Computed values

Task: estimate the SevenNet-0 (machine-learned potential) result for Lu$_3$ScS$_4$ in Pm-3m (remark: without LO-TO splitting).
Answer: highest optical phonon frequency at Γ 287 cm⁻¹

Q: What does DFT-PBEsol give for BaAlGe in P-6m2 (remark: without LO-TO splitting)?
A: The highest optical phonon frequency at Γ is 342 cm⁻¹.

Task: estimate the PET-OMat-S (machine-learned potential) result for HfWCN in P3m1 (remark: without LO-TO splitting).
Answer: highest optical phonon frequency at Γ 723 cm⁻¹

Q: What does DFT-PBEsol give for AlGaPAs in Pmc21 (remark: without LO-TO splitting)?
A: The highest optical phonon frequency at Γ is 430 cm⁻¹.

Task: estimate the SevenNet-l3i5 (machine-learned potential) result for Pb$_3$Tl$_2$O$_5$F$_2$ in I4/mmm (remark: without LO-TO splitting).
Answer: highest optical phonon frequency at Γ 536 cm⁻¹

Task: estimate the MEAM (force field) result for hcp Li in P6$_3$/mmc (uniaxially strained by +2% along [11-20]) (remark: without LO-TO splitting).
Answer: highest optical phonon frequency at Γ 251 cm⁻¹

Q: What does DFT-PBEsol give for SrPbO$_3$ in Pm-3m (remark: without LO-TO splitting)?
A: The highest optical phonon frequency at Γ is 626 cm⁻¹.

Task: estimate the PET-MAD-S 1.6 (machine-learned potential) result for Sc$_2$TaBiO$_8$ in I-4 (remark: without LO-TO splitting).
Answer: highest optical phonon frequency at Γ 783 cm⁻¹

Q: What does PBE+D3(BJ) give for H$_2$CdO$_2$ in P-3m1 (uniaxially strained by -0.5% along [0001]) (remark: without LO-TO splitting)?
A: The highest optical phonon frequency at Γ is 3683 cm⁻¹.
Experiment gives unstrained H2CdO2 (P-3m1) a highest zone-centre phonon of 3607 cm⁻¹ (powder, infrared absorption).

Task: estimate the PET-OMAD-S (machine-learned potential) result for SiGe in Pmma (-2% biaxial strain in the (010) plane) (remark: without LO-TO splitting).
Answer: highest optical phonon frequency at Γ 500 cm⁻¹
In experiments on Si0.5Ge0.5 (diamond-type random alloy, Fd-3m), the highest zone-centre phonon is 490 cm⁻¹ (film, 300 K, Raman scattering).

Q: What does DFT-PBE give for YGaO$_3$ in R-3c (remark: without LO-TO splitting)?
A: The highest optical phonon frequency at Γ is 669 cm⁻¹.

Task: estimate the DFT (LDA) result for Zr$_3$Te$_2$S in R32 (under biaxial strain of +1.6% in the (0001) plane) (remark: without LO-TO splitting).
Answer: highest optical phonon frequency at Γ 258 cm⁻¹